When HfSe2 (P-3m1) is measured, the band gap is 1.1 eV. We ran HSE06 on CdI2-type HfSe2 and found that its calculated band gap is 1.16 eV. When Sr2Si (Fm-3m) (keeping the Ca2Si lattice) is calculated with HSE06, the calculated lowest direct bandgap is 0.470 eV. We ran r²SCAN on HfO2 (P42/nmc) and found that its single-crystal elastic constant C44 is 18.13 GPa. Measurements on unstrained InAs (F-43m) find a volume of 27.79 Å³/atom (diffraction). When wurtzite InAs (P63mc) ((0001) biaxial strain, ε = -3%) is calculated with LDA, the mean atomic volume is 26.1 Å^3/atom. We ran PBEsol on ilmenite-type MnNiO3 (R-3) ((11-20) biaxial strain, ε = -1.6%) and found that its mean atomic volume is 8.9 Å^3/atom. We ran rev-vdW-DF2 on Ga2B2N3As (Pmm2) (external pressure of 6 GPa) and found that its calculated band gap is 0.87 eV. When SnGeSi2O8 (Cmm2) is calculated with PBEsol, the directionally averaged hole effective mass (harmonic mean) is 1.385 m₀, the isotropic shear modulus μ (Hill approximation) is 146.4 GPa and the Young's modulus E in the Hill approximation is 366.5 GPa. When MgCoO2 (Pmc21) is calculated with PBEsol (remark: not the ground state), the formation enthalpy is -1.63 eV atom⁻¹. We ran rev-vdW-DF2 on a sheet of Pt3SSe2Te3 and found that its lattice constant a is 3.892 Å, its average nearest-neighbor distance is 2.596 Å and its thickness between the outermost atoms is 13.12 Å. When AsGaSe2Te (R3m) is calculated with PBE+D3(BJ), the average DOS within approximately ±0.2 eV of the Fermi level is 0.163 states/eV per atom. When ZnGe2HfO5 (P3m1) is calculated with LDA (remark: doubtful: it includes the strain energy of another functional's geometry), the formation enthalpy is -1.92 eV atom⁻¹. When a 2D slab of TiVZrS6 is calculated with revPBE, the calculated band gap is 0.00 eV. When RuPdZnPb (P4mm) ((001) biaxial strain, ε = +1.6%) is calculated with r²SCAN+rVV10, the average DOS within approximately ±0.2 eV of the Fermi level is 0.415 states/eV per atom, the Fermi velocity averaged over the Fermi surface is 4.963 10⁵ m/s, the energy difference ΔE with respect to the unstrained lattice is 5.653 meV per atom and the avg. in-plane stress (+ = tension) is 3.445 GPa. When MgZn2S2Se (P3m1) is calculated with revPBE, the mean atomic volume is 22.8 Å^3/atom. We ran AM05 on Fe4CoPt5 (P4/mmm) and found that its average DOS within approximately ±0.2 eV of the Fermi level is 0.778 states/eV per atom, its spin polarization near EF is -45.37 % and its largest atomic spin magnetic moment is 2.843 μ_B. When WMo (Cmme) (+2% biaxial strain in the (100) plane) is calculated with r²SCAN, the calculated band gap is 0.00 eV.